Formula; Symmetry; System; Theory; Remark; Result; expt.
Be2CuGaTe4; I-42m, tetragonal; Zn_Ga, site fraction 1/4; r²SCAN; -; substitution energy 0.20 eV; -
BiSb5Se9; Cm, monoclinic; -; TM; doubtful: it includes the strain energy of another functional's geometry; formation energy -0.29 eV/atom; -
(110)-oriented Ru4IrNiAl4 surface; P4mm, tetragonal; 6.2 Å slab; HSE06; doubtful: it includes the strain energy of another functional's geometry; surface energy 2.44 J/m2; -
V5Cu; Cmmm; -; vdW-DF-cx; -; density of states within about 0.2 eV of the Fermi level 1.230 states/eV per atom; -
Mn2Si3Ge; Amm2; -; PBEsol+DMFT; -; calculated band gap 0.00 eV; -
(010)-oriented TiW2AgAl5 surface; Fmm2, orthorhombic; 20.2 Å slab; PBEsol; -; work function 4.48 eV; -
Pb2GeBr6; P-31m, trigonal; two-dimensional (2D) nanosheet, 1 monolayer; rVV10; -; electron affinity 4.45 eV; -
FeZn2; I41/amd, tetragonal; -; HSEsol; -; magnetic moment 0.91 μB/atom; -
GdFe2B2; I4/mmm, tetragonal; neutral V_Fe, simulation box of 25 atoms; PBEsol+DMFT; -; "largest lasting moment of a d shell in the paramagnet 0.530 μB; largest instantaneous moment of a d shell 1.777 μB"; -
Mo2IrNiGe2; P-4m2; (001) surface, 6.3 Å film; HSE06; doubtful: it includes the strain energy of another functional's geometry; surface energy 1.41 J/m2; -
Ge4Si; C2/m; -; HSE06@PBE; -; calculated smallest direct gap 1.307 eV; Si0.2Ge0.8 (hexagonal (lonsdaleite, 2H) random alloy, P63/mmc): band gap 0.57 eV (nanostructure, 4 K, photoluminescence)
(10-10)-oriented Fe6SiGe2 surface; P-62m, hexagonal; 11.2 Å slab; HSEsol; -; calculated band gap 0.00 eV; -
akimotoite (MgSiO3); -; As_Mg, site fraction 1/8; HSE06; -; "calculated widest gap near the Fermi level 4.088 eV; calculated gap between filled and empty levels 0.000 eV; net spin moment of the cell 1 μB; largest spin moment on one atom 0.315 μB"; undoped MgSiO3 (enstatite, Pbca): band gap 8.8 eV (300 K, normal-incidence specular reflectance)
DyFe4Cu3O12; Im-3, cubic; neutral V_Cu, 40-atom cell, chemical potentials of the pure elements; PBEsol; -; formation energy 1.35 eV; -
(110)-oriented Co2Hf3Si4 surface; C2/m, monoclinic; 7.1 Å slab; r²SCAN; -; surface energy 2.10 J/m2; -
zircon-type BiVO4; -; -; r2SCAN+D3(BJ)-ATM; -; formation energy -2.13 eV/atom; -
Pt3Ni2Al; Cmmm; (010) surface, 17.4 Å film; HSE06; doubtful: the cells may be in different spin or electronic states, so their differences needn't come from the stated change; magnetic moment 0.45 μB/atom; -
Mn2Fe2Co3; Imm2; (100) surface, 3.6 Å film; PBEsol; doubtful; "mean distance to the nearest neighbour 2.345 Å; distance between the film's outermost nuclei 2.766 Å; shortest distance between two atoms 2.222 Å"; -
NiCuAl2; Fm-3m, cubic; Fe_Al, site fraction 1/16; WC; doubtful: it includes the strain energy of another functional's geometry; substitution energy 0.92 eV; -
(110)-oriented InSn surface; I41/amd, tetragonal; 5.1 Å slab; r²SCAN; -; surface energy 0.37 J/m2; -
(110)-oriented Ir4CoAl5 surface; P4/mmm, tetragonal; 4.2 Å slab; PBEsol+SOC; -; work function 4.97 eV; -
Hf3ZrNb2V2N8; P1, triclinic; -; r2SCAN+rVV10; doubtful: it includes the strain energy of another functional's geometry; formation energy -1.63 eV/atom; -
Sr3ScIn12; P4/mmm, tetragonal; neutral V_Sr (site 2 of 2), 32-atom cell, chemical potentials of the pure elements; WC; doubtful: it includes the strain energy of another functional's geometry; formation energy 2.36 eV; -
La5Ru2Sn; Fmmm; -; optB88-vdW; -; density of states within about 0.4 eV of the Fermi level 0.868 states/eV per atom; -
Nb2Cu; I4/mcm, tetragonal; -; r²SCAN; -; density of states within about 0.2 eV of the Fermi level 0.818 states/eV per atom; -
(110)-oriented WCo2Al surface; P4/mmm, tetragonal; 3.8 Å slab; PBEsol; -; work function 4.65 eV; -
Sr2Pt3NiAl4; P-4m2, tetragonal; neutral Al_Sr, simulation box of 30 atoms; r²SCAN; -; density of states within about 0.4 eV of the Fermi level 0.502 states/eV per atom; -
In2AlF6; C2/m, monoclinic; -; PBEsol; -; "density of states within about 0.2 eV of the Fermi level 0.059 states/eV per atom; shear modulus (Hill average) 29.10 GPa; Young's modulus (Hill average) 73.51 GPa; Poisson's ratio (Hill average) 0.263; longitudinal speed of sound in a polycrystal 4.296 km/s; transverse speed of sound in a polycrystal 2.437 km/s"; -
Mg2RuFeO6; R3, rhombohedral; neutral Ru_Fe, simulation box of 40 atoms; r²SCAN; doubtful: the cells may be in different spin or electronic states, so their differences needn't come from the stated change; net spin moment of the cell 22 μB; -
CaScSb; I4/mmm; (001) surface, 16.0 Å film; PBEsol; -; density of states within about 0.2 eV of the Fermi level 1.232 states/eV per atom; -
WSTe; Pm, monoclinic; -; HSE06+D3; -; "calculated smallest direct gap 1.651 eV; hole mass (harmonic mean over directions) 1.439 m_e"; -
scheelite LiYF4; -; -; PBEsol; -; static dielectric constant 8.1; -